formula; space group; case; method; remark; result; experiment
WB₂; Pmmn; -; MACE-MPA-0 (machine-learned potential); -; average volume per atom 9.7 Å^3/atom; WB2 (P6/mmm): volume = 8.03 Å³/atom (diffraction)
L10 IrV; P4/mmm; [110]–[001] shear strain: +3.6%; HSE06 hybrid DFT; without LO-TO splitting; ω_max(Γ) 263 cm-1; -